DFT results

| Crystal | Symmetry | System | Method | Remark | Theoretical energy gap [eV] | measured |
|---|---|---|---|---|---|---|
| NbRhAl2 | - | (110)-oriented film, about 8 Å thick (on the ordered crystal's own axes), with Cu for the outermost Al | HISS | - | 0.00 | - |
| Mg2Ge | P-62m | (10-10) surface, 12.3 Å film | DFT-HSE06 | - | 0.00 | bulk Mg2Ge (CaF2 type, Fm-3m): band gap = 0.57 eV (indirect, optical) |
| (100) Mo2RhNi surface | I4/mmm, no. 139 | 3.7 Å film | DFT-r2SCAN | - | 0.00 | - |
| Rb2Li2SeTe | P4mm, no. 99 | - | DD-RSH-CAM | - | 3.87 | - |
| HfPt2S3Se3 | Cm | - | HSE06+D3 | - | 1.42 | - |
| YBiSe | P4/nmm | (100) surface, 4.2 Å film | DFT-HSE06 | - | 1.38 | - |
| MnNi6In | P4/mmm | - | optPBE-vdW | - | 0.00 | - |
| VNi | - | (110)-oriented film, about 9 Å thick ({100} on the underlying cubic axes), with Pt for the outermost Ni | DFT-PBEsol | - | 0.00 | - |
| Te2SeSO8 | Cm, no. 8 | - | DFT-HSE06 | - | 4.21 | - |
| thallium(I) triiodide (TlI3) | Pnma, no. 62 | - | DFT-r2SCAN | - | 1.84 | - |
| (0001) Mg2PdAl surface | P6_3/mmc, no. 194 | 17.2 Å film | DFT-r2SCAN | - | 0.00 | - |
| Co3Al2Si | P4/mmm, no. 123 | - | PBEsol+DMFT | - | 0.00 | - |
| Al5PAsSb3 | R3m, no. 160 | - | DFT-HSE06 | - | 1.03 | - |
| Co3Ag | P-6m2, no. 187 | - | WC | - | 0.00 | - |
| Zr5MoRh4 | P4/mmm, no. 123 | - | DFT-HSE06 | - | 0.00 | - |
| (11-20) Mg2InN surface | P6_3/mmc, no. 194 | 8.0 Å film | DFT-HSE06 | - | 0.00 | - |
| TaRh2 | Cmcm, no. 63 | - | DFT-HSE06 | - | 0.00 | - |
| NaLiTe | P4/nmm | (100) surface, 9.0 Å film | sX-LDA | - | 2.31 | - |
| Zr2Ti2N3 | C2/m | (001) surface, 15.3 Å film | DFT-PBEsol | - | 0.00 | - |
| W2AlInO8 | Cm, no. 8 | - | DFT (LDA) | - | 0.82 | - |
| LaRhGa | - | (10-10)-oriented film, about 12 Å thick (on the ordered crystal's own axes), with Zr for the outermost La | DFT-r2SCAN | - | 0.00 | - |
| NiBiO4 | I41md | - | DFT-HSE06 | doubtful | 0.96 | - |
| WMoIrAg | - | (001)-oriented film, about 10 Å thick (on the ordered crystal's own axes), with Ta for the outermost Mo | DFT-HSE06 | - | 0.00 | - |
| (010) HPbOI surface | Pnma, no. 62 | 6.3 Å film | DFT-HSE06 | - | 3.76 | - |
| CaPSe3 | P2_1/c, no. 14 | - | DFT-HSE06 | - | 3.05 | - |
| bismuth selenide bromide (BiSeBr) | P3m1, no. 156 | free-standing 2D crystal, 4 layers | HSE06+D3 | - | 1.18 | bulk BiSeBr (Pnma): optical gap = 1.54 eV (light polarised E perpendicular to c) |
| NbMo2SSe5 | Cm, no. 8 | - | SCAN+rVV10 | - | 0.00 | - |
| CrCo4Rh4 | Cm, no. 8 | - | MS-PBEl | - | 0.00 | - |
| Cd5S2Se3 | I-4m2 | (100) surface, 6.3 Å film | DFT-HSE06 | - | 2.37 | - |
| Sc5AgSe6S2 | R3m, no. 160 | - | SCAN0 | - | 3.12 | - |
| (010) Ga3NPAs surface | Imm2, no. 44 | 5.5 Å film | DFT-HSE06 | - | 0.64 | - |
| (010) PbSbO2I surface | P2_1/m, no. 11 | 10.6 Å film | AM05 | - | 2.16 | bulk PbSbO2I (alloy, I4/mmm): band gap = 2.48 eV (UV/Vis diffuse reflectance) |